Simulation summary

CoPt7 (space group I4/mmm)
functional: DFT-r2SCAN
net spin moment: 0.49 μ_B/atom

Zr3Nb2C4 (space group C2/m)
functional: PET-MAD-S 1.6 (machine-learned potential)
G_VRH: 137.3 GPa
Young's modulus (Voigt–Reuss–Hill average): 332.8 GPa
VRH Poisson's ratio: 0.212
polycrystalline longitudinal sound velocity: 7.397 km s⁻¹
vt (polycrystal): 4.471 km s⁻¹
elastic Debye temperature θD: 615.9 K

Zn7HgSe7Te (space group P3m1)
functional: GLLB-SC
calculated band-gap energy: 0.61 eV

C8H6N2S6 (space group P21/c)
functional: HSE06+D3
V/N: 14.2 Å³ per atom
measured: volume 13.60 Å³/atom (150 K, diffraction)

In2AlGaSe6 (space group R3m), -1.5% uniaxial strain along [11-20]
functional: DFT (LDA)
calculated band-gap energy: 0.39 eV

Ru2CuAl6 (space group C2/m), at a pressure of 5 GPa
functional: AM05
N(E) within ~0.2 eV of EF: 0.201 states/eV per atom

calcium hexafluorosilicate (space group R-3)
functional: DFT-PBEsol
formation enthalpy: -3.49 eV atom⁻¹
measured: CaSiF6 (tetragonal): formation enthalpy -2824 kJ/mol (298.15 K)

KRuBi2O6 (space group R3)
functional: SevenNet-l3i5 (machine-learned potential)
min. optical phonon freq. at Γ (imag. as negative): 50.86 1/cm